DFT results

Formula, Symmetry, Case, Theory, Remark, Result, experiment
V2O5, C2/m, -, HSE06+D3, -, a 11.31 Å; cell length b 3.543 Å; lattice constant c 4.564 Å; density 3.303 g cm⁻³; mean distance to the closest neighbouring atom 1.679 Å; β (conventional cell) 89.11 degrees, "V2O5 (orthorhombic, Pmmn): density 3.36 g/cm³"
Cd2Hg2ZnS5, F222, "Al substituting for Hg, 1 in 6", r²SCAN+D3(BJ), -, substitution energy E_sub -1.44 eV, -
monoclinic Y5SbSe4, "C2/m, No. 12", "Br-for-Se substitution (site 2 of 2), 1 out of 20", DFT-LDA, -, density of states N(E) averaged over approximately EF ± 0.4 eV 0.494 states/eV per atom, -
monoclinic SnPb5S2Te4, "Pm, No. 6", "Sb-for-Pb substitution (site 3 of 5), 1 out of 10", DFT (PBEsol), -, substitution energy E_sub 1.10 eV, -
monoclinic AlIn3As4, "Pm, No. 6", -, HSE06 hybrid DFT, -, theoretical widest gap in the density of states around EF 0.931 eV; theoretical E_gap (HOMO-LUMO) 0.931 eV, -
tetragonal AuMoV2(101) surface, "P4/nmm, No. 129", 9.0 Å thick film, HSE06 hybrid DFT, -, theoretical band gap 0.00 eV, -
trigonal Sn6MgBa2(11-20) surface, "P-3m1, No. 164", 10.4 Å thick film, HSE06 hybrid DFT, -, density of states N(E) averaged over approximately EF ± 0.2 eV 0.352 states/eV per atom, -
tetragonal Zn4ScLa3(110) surface, "P4/mmm, No. 123", 7.4 Å thick film, HSE06 hybrid DFT, -, theoretical band gap 0.00 eV, -
orthorhombic MnV2Ti, "Immm, No. 71", "neutral vanadium-on-Mn antisite defect, relative to the pure elements, supercell of 36 atoms", DFT (PBEsol), -, formation energy 0.99 eV, -
rhombohedral SnPbO3(11-20) surface, "R-3, No. 148", 10.9 Å thick film, r2SCAN meta-GGA, -, ionization potential (IP) 6.47 eV, -
cubic Sn2Rh(110) surface, "Fm-3m, No. 225", 11.2 Å thick film, HSE06 hybrid DFT, doubtful, density of states N(E) averaged over approximately EF ± 0.2 eV 0.367 states/eV per atom, -
rhombohedral BiCuRb5Sb, "R3m, No. 160", -, r2SCAN meta-GGA, -, effective mass of electrons 0.19 m₀, -
orthorhombic Pt3CoFe2, "Cmmm, No. 65", -, DFT (PBEsol), -, E_f -0.16 eV/atom, -
monoclinic MoTa7, "P2/m, No. 10", "neutral Mo-on-Ta antisite defect (site 2 of 4), periodic cell with 32 atoms", OFR2, -, density of states N(E) averaged over approximately EF ± 0.4 eV 1.188 states/eV per atom, -
rhombohedral Sr4N2HBr, "R-3m, No. 166", "C-for-N substitution, 1 out of 8", DD-r²SCANH, doubtful, theoretical widest gap in the density of states around EF 2.006 eV, -
tetragonal AlRh2Mo(110) surface, "P4/mmm, No. 123", 9.9 Å thick film, HSE06 hybrid DFT, -, electron work function 4.56 eV, -
Cd5ZnS6, Pm, "neutral Cd vacancy (site 4 of 5), 24-atom cell", DFT (PBEsol), doubtful, total magnetic moment per cell 0.258 μ_B; maximum spin magnetic moment on a single atom 0.072 μ_B, -
rhombohedral MoB2, -, -, r2SCAN meta-GGA, -, a 3.012 Å; lattice constant c 20.88 Å, "a = 3.015, c = 20.971 Å"
tetragonal GaRh5Mg2B2, "P4/mbm, No. 127", "Zn-for-Ga substitution, 1 out of 4", DFT (PBEsol), -, density of states N(E) averaged over approximately EF ± 0.4 eV 0.305 states/eV per atom, -
hexagonal AlTaTi(10-10) surface, "P63/mmc, No. 194", 7.9 Å thick film, HSE12, doubtful: it includes the strain energy of another functional's geometry, E_surf 2.75 J/m^2, -
MnCu4In, P63mc, -, PET-OMat-S (machine-learned potential), -, E_f 0.05 eV/atom, -
orthorhombic GaIn7P8, "Fmm2, No. 42", "Pb-for-In substitution (site 1 of 3), 1 out of 14", r2SCAN meta-GGA, -, theoretical widest gap in the density of states around EF 0.542 eV; theoretical E_gap (HOMO-LUMO) 0.000 eV, -
Si2GeN4, P21/m, "neutral N vacancy (site 2 of 4), 28-atom cell, from the pure elements", DFT (PBEsol), -, formation energy 3.63 eV, -
trigonal Al2Ni2Se5, "P-3m1, No. 164", -, rVV10, not the ground state; doubtful; without LO-TO splitting, ω_max(Γ) 428 1/cm, -
tetragonal AlGaAg6, "P4/mmm, No. 123", "Cd-for-Ag substitution (next to 8 Ag and 4 Ga), 1 out of 24", HSE06 hybrid DFT, -, density of states N(E) averaged over approximately EF ± 0.4 eV 0.268 states/eV per atom, -
orthorhombic YFeO3, Pnma, -, DFT (PBEsol), -, a 5.542 Å; cell length b 7.364 Å; lattice constant c 5.132 Å; density 6.112 g cm⁻³; mean distance to the closest neighbouring atom 1.995 Å; minimum distance between any two atoms 1.916 Å, "a = 5.591, b = 7.604, c = 5.282 Å (powder XRD, on the paper's own axes), density 5.667 g/cm³ (perovskite, from unit-cell volume)"
In2Al3Sb5, Cm, "Sn substituting for In, 1 in 6", HSE06 hybrid DFT, doubtful: it includes the strain energy of another functional's geometry, substitution energy E_sub 1.27 eV, -
YIrGa, Pnma, "(001) surface, 3.8 Å film", r²SCAN+SOC, -, E_surf 1.34 J/m^2, -
monoclinic Bi2S3O12, "C2/c, No. 15", "Se-for-S substitution (site 1 of 2), 1 out of 6", SCAN+rVV10, doubtful: it includes the strain energy of another functional's geometry, substitution energy E_sub 3.63 eV, -
AuPd2InSn2, P-3m1, "(10-10) surface, 11.9 Å film", r²SCAN+SOC, -, electron work function 4.44 eV, -
tetragonal Pd5Sr2P2, "P4/mmm, No. 123", "neutral vacancy on the Sr sublattice (16-fold site), periodic cell with 36 atoms", HSE12s, -, density of states N(E) averaged over approximately EF ± 0.4 eV 0.338 states/eV per atom, -
monoclinic In2Cu2SeS3, "C2, No. 5", -, r²SCAN+D3(BJ), -, effective mass of electrons 0.07 m₀, -